Simulation summary

TaNbP<sub>2</sub> (space group Pmm2) was studied in PBEsol, where its longest P bond length in the first coordination shell equals 2.522 angstrom.
As measured, unstrained YTaO4 (C2/c) has a band gap of 5.0 eV (transmittance). M'-type YTaO<sub>4</sub> (under biaxial strain of +0.8% in the (001) plane) was studied in GLLB-SC, where its theoretical minimum direct energy gap equals 6.991 eV.
Within HSE06@PBE, a 2D slab of SnPtSe<sub>4</sub> (both in-plane lattice constants changed by +1%) is found to have a VBM depth below vacuum of 6.01 eV.
NbCr<sub>3</sub>C<sub>4</sub> (space group Pmmm) (fixed VCr<sub>3</sub>C<sub>4</sub> cell) was studied in r2SCAN, where its net magnetic moment μ equals 0.69 Bohr magnetons per atom.